First-principles data

* hauerite (MnS₂): vdW-DF-cx calculated band gap 0.00 eV; vs experiment: band gap = 2.0 eV (approximate value quoted from Zhou et al.)